triclinic FeVO4 (P-1) was studied in r2SCAN+U, where its bulk modulus B equals 97 GPa. Experiment gives FeVO4 (P-1) a bulk modulus of 80 GPa (give or take 4, by x-ray diffraction under pressure, on a single crystal).
Within r²SCAN, KC2Sb (No. 63) is found to have a bulk modulus B of 47 GPa.
CdCl2-type NiI2 (R-3m) was studied in r²SCAN, where its bulk modulus B equals 17 GPa. Experiment gives it a bulk modulus of 27.7 GPa (300 K, Birch-Murnaghan fit, high-pressure X-ray diffraction).
ReVSi4 (No. 11) was studied in r²SCAN, where its bulk modulus B equals 205 GPa.
Nb16Al7C8P (P-6m2) was studied in r²SCAN, where its bulk modulus B equals 186 GPa.
TiGeSi (No. 43) was studied in r²SCAN, where its bulk modulus B equals 135 GPa.
Within r²SCAN, Ir2BaP2 (No. 15) is found to have a bulk modulus B of 141 GPa.
SrSi4O9 (P321) was studied in r²SCAN, where its bulk modulus B equals 120 GPa.
BiY3O7 (No. 2) was studied in r²SCAN, where its bulk modulus B equals 151 GPa.
Within r2SCAN+rVV10, Ge4SiS6 (No. 9) is found to have a bulk modulus B of 19 GPa.
Within r²SCAN, AgCu4Ba (No. 65) is found to have a bulk modulus B of 76 GPa.
Ni3Fe2Ca (No. 191) was studied in r²SCAN, where its bulk modulus B equals 129 GPa.
Be4ThO6 (I-42m) was studied in r²SCAN, where its bulk modulus B equals 211 GPa.
Mo3Hg2I5Br3 (No. 2) was studied in r2SCAN+rVV10, where its bulk modulus B equals 16 GPa.
NaSb2Te2 (No. 166) was studied in r2SCAN+rVV10, where its bulk modulus B equals 37 GPa.
zinc silicon nitride (ZnSiN2) (No. 29) was studied in r²SCAN, where its bulk modulus B equals 216 GPa.
Within r²SCAN, Zr2ScRbO2N2 (No. 160) is found to have a bulk modulus B of 157 GPa.
Within GGA-PBEsol, Ti2Hf3N6 (No. 166) is found to have a bulk modulus B of 243 GPa.
Ti5Ba2O9 (No. 123) was studied in r²SCAN, where its bulk modulus B equals 185 GPa.
RhTh2P (No. 63) was studied in r²SCAN, where its bulk modulus B equals 111 GPa.
rhombohedral germanium selenide was studied in GGA-PBEsol, where its bulk modulus B equals 49 GPa. Experimentally, GeSe (Pnma) has a bulk modulus of 37.9 GPa.
silver trifluoride (AgF3) (No. 15) was studied in r²SCAN, where its bulk modulus B equals 32 GPa.
Al3CoZr2 (No. 194) was studied in r²SCAN, where its bulk modulus B equals 128 GPa.
SnOs4Hf3 (No. 229) was studied in r²SCAN, where its bulk modulus B equals 239 GPa.